How well do first-principles methods describe Li2CdP4O12 (Pnma)?

### Volume
| source | value | notes |
|---|---|---|
| DFT (r2SCAN) | 11.96 Å³/atom | calculated |
| experiment | 11.89 Å³/atom | diffraction |